Simulation summary

HSE predicts that the (100) facet of InPd2Y2 (space group P4/mbm) (15.3 Å thick film) (remark: doubtful) has a DOS near E_F (about ±0.2 eV) of 0.468 states/eV per atom.

r²SCAN gives the (11-20) facet of Ba2Ga3Si (space group P-6m2) (4.3 Å thick film) an E_surf of 0.74 J m⁻².

GGA-PBEsol gives the (100) facet of Cu2Se3Si (space group Cmc21) (5.7 Å thick film) an EA of 4.00 eV.

PET-OMat-S (machine-learned potential) predicts that AgZn4 (space group I4/mmm) has a bulk modulus B_0 of 69 GPa.

MACE-MPA-0 (machine-learned potential) predicts that a neutral antimony-on-copper antisite (site 1 of 11) in Cu11Sb3 (space group Pm) (28-atom simulation cell, Cu-rich chemical potentials) has an E_f of 1.39 eV.

HSE gives a neutral P interstitial in In7GaP4As4 (space group R3m) (48-atom cell) a theoretical energy of the lowest unoccupied state relative to the highest occupied state of 0.000 eV.

vdW-DF-C09 predicts that the (100) facet of MnO4Ti (space group I-4m2) (7.4 Å thick film) (remark: doubtful: it includes the strain energy of another functional's geometry) has an E_surf of 1.03 J m⁻².

HSE gives the (100) facet of AgSr8 (space group I4/mmm) (13.7 Å thick film) an E_vac − E_F of 2.56 eV.

r2SCANh predicts that Sr2SnO4 (strontium orthostannate) (space group P42/ncm) has a theoretical largest E_g near the Fermi energy of 4.551 eV and a theoretical energy of the lowest unoccupied state relative to the highest occupied state of 4.551 eV. Experimentally, Sr2SnO4 (Cmce) has an optical gap of 4.6 eV (roughly, at an unstated temperature, by optical absorption).

GGA-PBEsol gives a chromium-for-vanadium substitution in N4Nb2TaV (space group P-6m2) (substituted fraction x = 1/4) a DOS near E_F (about ±0.4 eV) of 0.176 states/eV per atom.

r²SCAN predicts that HfNi5 (space group F-43m) has an enthalpy of formation of -0.32 eV per atom.

HSE gives a neutral vanadium monovacancy in PS8V4 (space group F-43m) (26-atom simulation cell) (remark: doubtful) a total magnetic moment per cell of 4.076 μ_B and a highest spin magnetic moment among all atomic sites of 1.722 μ_B.

optPBE-vdW gives BaCa2MgO8SiSn (space group P3) (remark: doubtful) a hole effective mass (harmonic mean over directions) of 3.049 m_0.

HSE predicts that a neutral tantalum-on-zirconium antisite (site 3 of 3) in C5TaWZr3 (space group Cm) (supercell size: 30 atoms, reference: pure elements) (remark: doubtful: it includes the strain energy of another functional's geometry) has an E_f of 0.49 eV.

r²SCAN predicts that a neutral calcium-on-gallium antisite (4-fold site) in Ca2Ga3Ir4Sn (space group P-4m2) (30-atom simulation cell) has a mean outward displacement of first-shell atoms from the defect site of 0.212 angstrom and a largest host-atom relaxation distance of 0.226 angstrom.

HSE predicts that Pd14SnTi (space group P4/mmm) has a DOS near E_F (about ±0.4 eV) of 0.626 states/eV per atom.

Stillinger-Weber (force field) predicts that CdHgSSe (space group Cm) has a G_VRH of 27.91 GPa, a Young's modulus (Voigt–Reuss–Hill average) of 72.25 GPa, a max. Γ phonon freq. (computed cell) of 350.1 1/cm, a mixing enthalpy with respect to R3m Hg2SSe and R3m Cd2SSe of -1.482 meV per atom, a Voigt-Reuss-Hill Poisson ratio ν_VRH of 0.294 and a polycrystalline longitudinal sound velocity of 3.790 km/s.

rVV10 gives CaMn2O8 (space group P-3m1) a theoretical band-gap energy of 1.52 eV.

r²SCAN predicts that I4In2RbTl (space group P2/m) has a lattice parameter a of 8.706 angstrom, a unit-cell parameter b of 5.028 angstrom and a c of 8.713 angstrom.

HSE predicts that an iridium-for-magnesium substitution (site 1 of 2) in Mg2SiO4 (magnesium orthosilicate) (space group P-3m1) (substituted fraction x = 1/12) (remark: doubtful: it includes the strain energy of another functional's geometry) has a substitutional energy of 7.50 eV.

HSE gives the (11-20) surface of CsYSnCl6 (space group P312) (7.2 Å film) a theoretical E_g^dir of 4.950 eV.

HSE predicts that the (10-10) facet of AuCa3Ge2In3 (space group P-62m) (19.0 Å thick film) has a DOS near E_F (about ±0.2 eV) of 0.234 states/eV per atom.

r2SCAN+SOC gives the (110) facet of Ir2TaTi (space group P4/mmm) (8.2 Å thick film) an E_vac − E_F of 4.60 eV.

vdW-DF-C09 predicts that a (110) thin film of Cr3Pd2 (approximately 8 Å thick) has a DOS near E_F (about ±0.2 eV) of 0.920 states/eV per atom.